| Crystal | Space group | Case | Theory | Computed energy band gap [eV] | experiment |
|---|---|---|---|---|---|
| SbAlSe2Te | R3m | - | HSE06 | 0.52 | - |
| Ge3Hf3N16Si6 | No. 1 | - | LDA | 2.94 | - |
| MgHgZnS3 | P3m1 | -0.8% biaxial strain in the (0001) plane | GW (G₀W₀@PBE) | 1.60 | - |
| AlGa3N4 | Imm2 | - | r2SCAN | 1.89 | Al0.25Ga0.75N (alloy, amorphous): optical gap = 4.1 eV (film, from transmission cutoff near 300 nm, UV-visible transmission) |
| CsMnBi | P4/nmm | on the lattice of RbMnBi | PBE | 0.67 | - |
| Br4GeMg4 | No. 215 | - | HSE06 | 1.35 | - |
| titanium dioxide (TiO2) | No. 154 | on the lattice of SnO2 | r2SCAN0 | 6.31 | unstrained TiO2 (anatase, I41/amd): band gap = 3.3 eV |
| Ga4PAs3 | R3m | - | HSE03 | 1.13 | Ga4PAs3 (alloy, F-43m): band gap = 1.72 eV (film, photoluminescence) |